First-principles data

Formula; Symmetry; Case; Theory; Remark; Result; experiment
Ba₂ZrSnO₆; P4/mmm, tetragonal; -; DFT-PBEsol; -; ε(0) 34.0; -
K₄PCl; P-6m2, hexagonal; -; DFT-r2SCAN; doubtful: it includes the strain energy of another functional's geometry; formation energy per atom -0.88 eV atom⁻¹; -
NiTe2; P63/mmc; -; PBE+D3(BJ); -; "calculated density 7.723 g/cm3; mean nearest-neighbor separation 2.584 Å; lattice constant a 3.656 Å; c-axis lattice parameter 11.66 Å; minimum Ni–neighbor distance d_min 2.584 Å"; NiTe2 (melonite, P-3m1): density = 7.73 g/cm³ (natural mineral, composition may vary towards NiTe)
K₂Sr₈Si₃S₅; Fmm2, orthorhombic; -; RPBE; doubtful: it includes the strain energy of another functional's geometry; formation energy per atom -0.92 eV atom⁻¹; -
ordered MoSe₀.₅S₁.₅; -; 2D slab; DFT-PBE; -; IP 5.73 eV; -
Cu₂NiSn; Cmcm, orthorhombic; ε_biax = -1% in the (001) plane; DFT-PBEsol; -; atomic volume 13.3 Å³ per atom; unstrained Cu2NiSn (Fm-3m): volume = 13.26 Å³/atom (diffraction)
SnGe₂Si₃N₈; Pm, monoclinic; -; DFT-PBEsol; -; harmonic average of the effective mass of holes over crystal directions 2.064 m_e; -
NbSe₂; P-3m1, trigonal; in the unit cell of NbS₂; PBE+D3(BJ); -; B_0 110 GPa; unstrained NbSe2 (P63/mmc): bulk modulus = 41 GPa
ZnSnPSb; Pmm2; -; MACE-MPA-0 (machine-learned potential); without LO-TO splitting; ω_max(Γ) 285 1/cm; -
TiSiC2; P63mc; -; PET-OMAD-S (machine-learned potential); -; atomic volume 11.6 Å³ per atom; -
HfSnS₂Se₂; Pm, monoclinic; pressure: 2 GPa; PBE+D3(BJ); -; atomic volume 22.5 Å³ per atom; -
MnCuZnAl; P4mm, tetragonal; sheared by +3.38% between the [100] and [001] axes; PET-OMat-S (machine-learned potential); -; "strain energy E_s 4.376 meV/atom; shear stress component 3.148 GPa"; -
ordered In₀.₅Al₀.₅N; Cm, monoclinic; -; DFT-r2SCAN; -; calculated E_gap 1.64 eV; In0.5Al0.5N (alloy, wurtzite, P63mc): optical gap = 2.56 eV (film, sputtered on sapphire, degenerate n-type 10^20-10^21 cm-3, Burstein-Moss shifted)
LaNi₃; R-3m, rhombohedral; -1% uniaxial deformation along [1-100]; PET-OMat-S (machine-learned potential); -; "strain energy E_s 0.516 meV/atom; applied uniaxial stress (σ > 0 for tension) -1.087 GPa"; -
SnSiC2; P63mc; -; GW (G0W0@PBE); -; calculated min. direct gap 2.843 eV; -
RuPt; R-3m; -0.5% biaxial strain in the (0001) plane; DFT-PBEsol; -; lowest optical phonon frequency at Γ (imaginary shown as negative) 123.3 1/cm; -
WSiC₂; P6₃mc, hexagonal; -; DFT-PBEsol; -; atomic volume 11.5 Å³ per atom; -
TeMoO₆; P2₁/m, monoclinic; in the unit cell of WMoO₆; revTPSS; doubtful; DOS within ~0.4 eV of E_F 0.130 states/eV per atom; -
BiSbO₄; Cmmm, orthorhombic; -; TPSS; -; atomic volume 14.5 Å³ per atom; BiSbO4 (C2/c): volume = 12.86 Å³/atom (293 K, diffraction)
ordered Sc₀.₅Al₀.₅N; P4/mmm, tetragonal; ε_biax = +3% in the (100) plane, all other strains zero; DFT-HSE06; -; calculated E_gap 1.83 eV; -
Li2HCl; R-3m; +3% uniaxial strain along [1-100]; DFT-PBEsol; -; atomic volume 12.9 Å³ per atom; -
NbW₄; C2/m, monoclinic; -; PET-OMat-S (machine-learned potential); -; atomic volume 16.5 Å³ per atom; -
Ge7Si3; R3m; +3% biaxial strain in the (0001) plane; GFN1-xTB (tight binding); -; "strain energy E_s 18.12 meV/atom; ⟨σ_∥⟩ (tension positive) 3.842 GPa"; -
M'-LuTaO₄; -; -; DFT-PBEsol; -; harmonic average of the effective mass of holes over crystal directions 1.901 m_e; -
BAs; P6₃/mmc, hexagonal; ε_biax = -0.5% in the (0001) plane; DFT (LDA); -; lowest optical phonon frequency at Γ (imaginary shown as negative) 22.78 1/cm; -
L21 TiNi₂Ga; -; in the unit cell of TiNi₂Al; LAK; -; magnetic moment per atom 0.09 μB/atom; -
MgAl₂Ge₂; P-3m1, trigonal; -; DFT-r2SCAN; -; DOS within ~0.2 eV of E_F 0.103 states/eV per atom; -
B2 AuZn; -; ε_biax = +2% in the (001) plane; DFT-PBE; -; atomic volume 16.3 Å³ per atom; unstrained AuZn (Pm-3m): volume = 16.23 Å³/atom (diffraction)
YGa₅N₆; P-3m1, trigonal; -; DFT-PBEsol; -; average electron effective mass 0.25 m_e; -
ordered InP₀.₆As₀.₄; Cm, monoclinic; +1.2% uniaxial deformation along [010]; PET-OMAD-S (machine-learned potential); -; atomic volume 26.6 Å³ per atom; -
MnB12C2; Imma; -; DFT-PBE; -; magnetic moment per atom 0.00 μB/atom; -
ordered Mg₀.₅Cd₀.₅O; P3m1, trigonal; -; DFT-r2SCAN; -; "G_H 30.60 GPa; Hill Young's modulus E_H 84.05 GPa; elastic tensor component C11 143.8 GPa; elastic tensor component C12 83.44 GPa; elastic tensor component C13 89.58 GPa"; -